{"compound": "TaSe2", "space_group": "Cmce, orthorhombic", "system": "two-dimensional crystal, 3L", "method": "HSE06+D3(BJ)", "computed energy band gap [eV]": 0.00, "observed": "bulk TaSe2 (P63/mmc): band gap 0 eV (a metal, no gap)"}